Simulation summary

crystal, symmetry, functional, remark, result, experimental value
Bi2FeO2F4, P21/c, r²SCAN+U, -, maximum local magnetic moment 3.44 μB; spontaneous magnetization 0.00 T; energetic preference for ferromagnetism over the lowest-lying alternative ordering -16 meV per magnetic atom, -
tetragonal CrReO5, #85, r²SCAN+U, -, maximum local magnetic moment 2.18 μB; spontaneous magnetization 0.00 T; energetic preference for ferromagnetism over the lowest-lying alternative ordering -139 meV per magnetic atom, -
rhombohedral CeMoN3, #167, r²SCAN, the magnetic order is undecided, maximum local magnetic moment 0.30 μB; spontaneous magnetization 0.08 T; unsigned degree of spin polarisation at EF 65 %; energetic preference for ferromagnetism over the lowest-lying alternative ordering 4 meV per magnetic atom, -
TlFe(SeO4)2, P321, r²SCAN, -, maximum local magnetic moment 3.97 μB; spontaneous magnetization 0.31 T; energetic preference for ferromagnetism over the lowest-lying alternative ordering 0.0 meV per magnetic atom, -
tetragonal CeNiBC, #129, r²SCAN, the magnetic order is undecided, maximum local magnetic moment 0.20 μB; spontaneous magnetization 0.08 T; unsigned degree of spin polarisation at EF 43 %; energetic preference for ferromagnetism over the lowest-lying alternative ordering 1 meV per magnetic atom, -
tetragonal MgCrSb, #129, r²SCAN+rVV10, -, maximum local magnetic moment 3.59 μB; spontaneous magnetization 0.00 T; unsigned degree of spin polarisation at EF 0.0 %; energetic preference for ferromagnetism over the lowest-lying alternative ordering -330 meV per magnetic atom, -
monoclinic Co9P, #12, r²SCAN, -, maximum local magnetic moment 2.01 μB; spontaneous magnetization 1.65 T; unsigned degree of spin polarisation at EF 61 %; energetic preference for ferromagnetism over the lowest-lying alternative ordering 35 meV per magnetic atom, -
cubic Mn3VO6, #206, r²SCAN+U, -, maximum local magnetic moment 3.50 μB; spontaneous magnetization 1.54 T; unsigned degree of spin polarisation at EF 100 %; energetic preference for ferromagnetism over the lowest-lying alternative ordering 9.1 meV per magnetic atom, -
orthorhombic Cs5Ag2F8, #71, GGA-PBE, -, maximum local magnetic moment 0.49 μB; spontaneous magnetization 0.03 T; energetic preference for ferromagnetism over the lowest-lying alternative ordering 0.0 meV per magnetic atom, -
monoclinic MoSCl3, #15, r²SCAN+U+rVV10, -, maximum local magnetic moment 1.39 μB; spontaneous magnetization 0.00 T; energetic preference for ferromagnetism over the lowest-lying alternative ordering -202 meV per magnetic atom, -
cubic MnFe2S4, #227, r²SCAN+rVV10, -, maximum local magnetic moment 3.72 μB; spontaneous magnetization 0.46 T; unsigned degree of spin polarisation at EF 35 %; energetic preference for ferromagnetism over the lowest-lying alternative ordering -198 meV per magnetic atom, -
monoclinic Li3FeO4, #5, r²SCAN+U, -, maximum local magnetic moment 3.32 μB; spontaneous magnetization 0.26 T, -
tetragonal RbFeSe2, #119, HSE06, -, maximum local magnetic moment 3.75 μB; spontaneous magnetization 0.00 T; energetic preference for ferromagnetism over the lowest-lying alternative ordering -297 meV per magnetic atom, "RbFeSe2 (C2/c): ordered moment 2.66 μB (for Fe, by neutron diffraction)"
rhombohedral LiCo2RhO6, #146, r²SCAN, -, maximum local magnetic moment 0.43 μB; spontaneous magnetization 0.26 T; unsigned degree of spin polarisation at EF 100 %; energetic preference for ferromagnetism over the lowest-lying alternative ordering 9 meV per magnetic atom, -
rhombohedral MgNi6, #148, r²SCAN, -, maximum local magnetic moment 0.67 μB; spontaneous magnetization 0.52 T; unsigned degree of spin polarisation at EF 65 %; energetic preference for ferromagnetism over the lowest-lying alternative ordering 44 meV per magnetic atom, -
CaMn3O6, R3, r²SCAN, -, maximum local magnetic moment 3.88 μB; spontaneous magnetization 0.55 T, -